Calculated properties

Task: estimate the HSE06 result for a 2D form of Bi1 S4 Sb1 Sn1.
Answer: theoretical band gap 0.9 eV

Task: estimate the GLLB-SC result for Cd1 Te4 Ti1 Tl2 (I-42m, tetragonal).
Answer: mean electron mass 0.35 electron masses

Q: What does GW (G0W0@LDA) give for ordered Ge0.5Si0.5O2 (Cmmm, orthorhombic) (under biaxial strain of +3% in the (001) plane)?
A: The theoretical smallest direct gap is 5.032 eV.

Task: estimate the LDA result for Ge2BiGaTe5 (P3m1) (P3m1 order with 10% unlike pairs) (remark: doubtful: it includes the strain energy of another functional's geometry).
Answer: energy relative to the P3m1 order with 20% unlike pairs 8.974 meV/atom

Task: estimate the PBE result for Al2MnNi (P4/mmm) (-1.5% biaxial strain in the (100) plane).
Answer: volume 12 Å³ per atom

Task: estimate the PBEsol result for Li8 O6 Pb1 (R-3, rhombohedral).
Answer: static permittivity 12

Q: What does PET-MAD-S 1.6+D3(BJ) (machine-learned potential) give for vacancy-ordered double perovskite Rb2PtI6 (under biaxial strain of +3% in the (001) plane) (remark: without LO-TO splitting)?
A: The top optical phonon is 186 cm⁻¹.

Q: What does PBEsol give for O5 Sn1 W1 (Pm, monoclinic) (under biaxial strain of +0.5% in the (001) plane)?
A: The volume is 14 Å³ per atom.

Q: What does MACE-MPA-0 (machine-learned potential) give for In1 N3 Sc1 Y1 (P3m1, trigonal) (under biaxial strain of -2.4% in the (11-20) plane)?
A: The energy relative to the unstrained cell is 16.16 meV/atom and the mean in-plane stress, positive in tension is -8.427 GPa.

Q: What does PBEsol give for Al1 B2 Ga1 N4 (P-42m, tetragonal)?
A: The elastic Debye temperature is 1044 K.

Task: estimate the rev-vdW-DF2 result for Co1 H3 Pb1 (Cmcm, orthorhombic).
Answer: density 7.897 g/cm³, mean distance to the nearest neighbour 1.491 Å, lattice constant a 3.284 Å, lattice constant b 13.91 Å, lattice constant c 4.956 Å and mean distance from the Pb site to its 3 nearest neighbours 2.493 Å

Q: What does PBE give for TaRhIrCo (Pmmm)?
A: The density of states within about 0.2 eV of the Fermi level is 0.617 states/eV per atom and the mean Fermi velocity is 4.033 10⁵ m/s.

Task: estimate the PBE result for HgAl2S4 (Fd-3m).
Answer: lattice constant a 10.40 Å, density 4.524 g/cm³ and mean distance to the nearest neighbour 2.461 Å
In the lab, it shows a = 10.28 Å (spinel, metastable high-pressure phase) and a density of 4.68 g/cm³ (spinel, metastable high-pressure phase, X-ray density).

Task: estimate the MACE-MPA-0 (machine-learned potential) result for Al5 As2 P2 Sb1 (I-4m2, tetragonal).
Answer: elastic constant C44 49.38 GPa, Poisson's ratio (Hill average) 0.303, Vickers hardness (empirical estimate) 5.515 GPa, longitudinal speed of sound in a polycrystal 6.221 km/s, transverse speed of sound in a polycrystal 3.305 km/s and elastic Debye temperature 385.2 K

Q: What does PBEsol give for Cd2MnSeTe2 (Imm2) (-3% biaxial strain in the (001) plane, other dimensions held)?
A: The largest spin moment on one atom is 4.192 μB, the energy relative to the unstrained cell is 18.75 meV/atom and the mean in-plane stress, positive in tension is -3.451 GPa.

Task: estimate the SevenNet-l3i5 (machine-learned potential) result for Au1 Bi1 Sr1 (P63/mmc, hexagonal) (under biaxial strain of -0.5% in the (10-10) plane).
Answer: volume 31 Å³ per atom
In the lab, unstrained Au1 Bi1 Sr1 (P63/mmc) shows a volume of 28.80 Å³/atom (diffraction).